Computed values

[LDA] In₅AlAs₆ (space group P3m1), (0001) plane strained biaxially by -1.5%: a-axis lattice constant = 4.160 Å, c lattice constant = 20.90 Å, ρ = 5.571 g/cc, avg. NN distance rNN = 2.550 Å, minimum first-shell coordination distance d_min of In = 2.579 Å, longest center-to-vertex distance in the In coordination polyhedron = 2.620 Å
[PBE] alpha-FeSO₄, ↑↓↑↓ spin stacking of (010) planes: net spin moment = 0.00 Bohr magnetons per atom
[PBE] Hf₂Zr₂CN₃ (space group R-3m), (0001) plane strained biaxially by +1.5%: density of states within about 0.2 eV of the Fermi energy = 0.313 states/eV per atom, E_strained − E_unstrained = 7.912 meV per atom, average in-plane stress (tensile positive) = 6.926 GPa
[revPBE] KScTi₂O₆ (space group Pmm2), external pressure of 15 GPa: theoretical direct band gap = 3.271 eV
[SCAN] wurtzite CdTe (space group P6₃mc): mean atomic volume = 34.9 Å3/atom; vs lab value: CdTe (F-43m): volume 34.01 Å³/atom (diffraction)
[EAM (force field)] Mo6Al7 (space group R-3m), +0.8% uniaxial strain along [11-20]: mean atomic volume = 16.3 Å3/atom
[r²SCAN] TiWN (space group Cm), (001) plane strained biaxially by -2.25%: density of states within about 0.2 eV of the Fermi energy = 0.327 states/eV per atom, E_strained − E_unstrained = 19.26 meV per atom, average in-plane stress (tensile positive) = -11.49 GPa
[Stillinger-Weber (force field)] Hg₄Te₃Se (space group P-43m), +0.8% uniaxial strain parallel to [110]: E_strained − E_unstrained = 0.275 meV per atom, uniaxial stress σ (positive in tension) = 0.324 GPa